We ran r2SCAN on IrRu7 in Fmm2, no. 42 and found that its density of states within about 0.2 eV of the Fermi level is 0.755 states/eV per atom. When Zr2CSi in P63/mmc, no. 194 is calculated with r2SCAN (remark: without LO-TO splitting), the highest zone-center phonon is 544 cm⁻¹. We ran r2SCAN on CrFePd8Au2 in Fmmm (remark: not the ground state) and found that its mean distance from Cr to its 12 nearest neighbours is 2.741 Å. As measured, SrTeO4 (Pbcn) has a volume of 15.40 Å³/atom (295 K, diffraction). We ran PBEsol+U on SrTeO4 in R-3m and found that its volume is 12.7 Å³ per atom. We ran PET-MAD-S 1.6 (machine-learned potential) on AuCa2N in R3m, no. 160 (remark: without LO-TO splitting) and found that its highest zone-center phonon is 397 cm⁻¹. We ran LAK on NiFe2Hf3 in P4/mmm, no. 123 (uniaxial strain ε = +2% along [100]) and found that its calculated band gap is 0.00 eV. When Al2ZnAu2La in P-3m1, no. 164 is calculated with SevenNet-0 (machine-learned potential), the elastic constant C11 is 127.8 GPa, the elastic constant C12 is 97.43 GPa, the elastic constant C13 is 63.00 GPa, the elastic constant C33 is 97.19 GPa and the elastic constant C44 is -11.79 GPa. When Sn2Zn2LaBa in P-3m1, no. 164 is calculated with HSE06, the lowest optical phonon at the zone centre (negative if imaginary) is 66.12 cm⁻¹. We ran HSE06+D3(BJ) on In3GaTe4 in R3m and found that its calculated band gap is 0.68 eV. We ran rev-vdW-DF2 on 2H-TaSe2 in P63/mmc and found that its density of states within about 0.2 eV of the Fermi level is 0.836 states/eV per atom. We ran PBEsol on Al2BP3 in P3m1 (+3% uniaxial strain along [0001]) and found that its volume is 17.8 Å³ per atom. We ran rev-vdW-DF2 on Y3As2Bi in P-3m1, no. 164 and found that its volume is 26.7 Å³ per atom. When LiMgPdSn-type GaCoFeCr is calculated with r2SCAN (remark: doubtful: the cells may be in different spin or electronic states, so their differences needn't come from the stated change), the formation energy is 0.02 eV per atom. When ordered PbSi0.5Ge1.5 in Cm, no. 8 (4 GPa) is calculated with r2SCAN+SOC, the density of states within about 0.2 eV of the Fermi level is 0.058 states/eV per atom. We ran PBEsol on KGeAs in P3m1 and found that its volume is 26.7 Å³ per atom. Measurements on unstrained Pd (Fm-3m) find a volume of 14.71 Å³/atom (diffraction). When palladium (Pd) (uniaxial strain ε = +1.6% along [111]) is calculated with PBEsol, the volume is 14.6 Å³ per atom. In experiments on unstrained MgSe (zinc blende, F-43m), the band gap is 4.05 eV (300 K). When NaCl-type magnesium selenide (uniaxial strain ε = -3% along [111]) is calculated with RS-DDH, the calculated band gap is 2.55 eV. When ordered Ta0.125Nb0.875 in P4/mmm, no. 123 is calculated with SCAN, the density of states within about 0.2 eV of the Fermi level is 1.490 states/eV per atom. We ran N12 on AlCuI4 in I-4, no. 82 and found that its bulk modulus is 4 GPa. When SnIr2Y in I4/mmm, no. 139 is calculated with MACE-MPA-0 (machine-learned potential) (remark: without LO-TO splitting), the highest zone-center phonon is 213 cm⁻¹. We ran rMS-RPBEl on HfCoZn in Cmcm (-0.75% uniaxial strain along [100]) and found that its density of states within about 0.2 eV of the Fermi level is 0.524 states/eV per atom, its energy relative to the unstrained cell is 0.513 meV/atom and its uniaxial stress, positive in tension is -1.132 GPa. In experiments on AgAlTe2 (I-42d), the volume is 29.31 Å³/atom (diffraction). We ran PET-OMat-S (machine-learned potential) on silver aluminium telluride (AgAlTe2) in P-4m2, no. 115 and found that its volume is 31.5 Å³ per atom. When rock-salt SrO in Fm-3m (-2.4% biaxial strain in the (110) plane) is calculated with PBEsol, the energy relative to the unstrained cell is 12.54 meV/atom and the mean in-plane stress, positive in tension is -4.931 GPa. We ran r2SCAN on lithium tetrathioantimonate (Li3SbS4) in P-43m, no. 215 ((001) biaxial strain, ε = +1%) and found that its calculated band gap is 1.60 eV. We ran PET-MAD-S 1.6 (machine-learned potential) on ordered In0.25Al0.75P0.5Sb0.25As0.25 in Amm2, no. 38 (1.5 GPa) and found that its lowest optical phonon at the zone centre (negative if imaginary) is 38.25 cm⁻¹. When Mg4KSb3 in R-3m, no. 166 is calculated with MACE-MPA-0+D3(BJ) (machine-learned potential), the lowest optical phonon at the zone centre (negative if imaginary) is 51.94 cm⁻¹. When AgCuSr2 in P4/mmm, no. 123 is calculated with LDA, the volume is 25.4 Å³ per atom. We ran PET-MAD-S 1.6 (machine-learned potential) on CoW in Pmma, no. 51 and found that its volume is 12.9 Å³ per atom. When InCuNiHf in F-43m, no. 216 ((001) biaxial strain, ε = -1%) is calculated with HSE06, the calculated band gap is 0.00 eV. We ran DD-PBE0 on CuLaBaS2Se in Cmcm, no. 63 and found that its calculated smallest direct gap is 2.519 eV. We ran MEAM (force field) on CaF2-type platinum dialuminide (+2.25% shear deformation between [001] and [110]) and found that its lowest optical phonon at the zone centre (negative if imaginary) is 325.2 cm⁻¹. We ran OFR2 on SnCdPAs in R3m, no. 160 and found that its density of states within about 0.2 eV of the Fermi level is 0.077 states/eV per atom.